Calculated properties

SnBiSbTe4, two-dimensional crystal, -1.5% equibiaxial in-plane strain | PBE0@PBE | theoretical energy gap 1.44 eV
HfSi5N8 (I-4) | B3LYP | theoretical energy gap 5.33 eV
SnSi3 (R3m) | LDA (remark: doubtful: the gap is so narrow that the bands may be crossed or inverted) | theoretical energy gap 0.02 eV
W2C (Pbcn), +1.6% [001] uniaxial strain | RPBE | theoretical energy gap 0.00 eV [measured: unstrained W2C (orthorhombic, Pbcn): band gap 0 eV (metallic, no gap)]
Na2CdPbO4 (I-4m2), pressure: 3 GPa | rev-vdW-DF2 | theoretical energy gap 0.41 eV
cubic perovskite PbSnO3 (Pm-3m) | GW (G0W0@PBE) | theoretical energy gap 2.61 eV [measured: PbSnO3 (Fd-3m): band gap 2.8 eV (powder, UV-vis diffuse reflectance)]
Al3In (Pm-3m), under biaxial strain of +0.75% in the (111) plane | LDA | theoretical energy gap 0.00 eV
InS, sheet, +0.8% biaxial strain in its plane | revTPSS | theoretical energy gap 1.98 eV
Cs2BaPbCl6 (P4/mmm), pressure: 4 GPa | PBE | theoretical energy gap 2.48 eV
Pb2ZrTiO6 (I4mm), +1% uniaxial strain along [100] | LDA | theoretical energy gap 2.19 eV
Ru4Ge3Sn (R3) | HSE06 (remark: doubtful: the step to a band edge, which was taken from another method's bands, may not hold here) | theoretical energy gap 0.42 eV
CdI2-type MgI2 | GW (G0W0@PBE) | theoretical energy gap 5.17 eV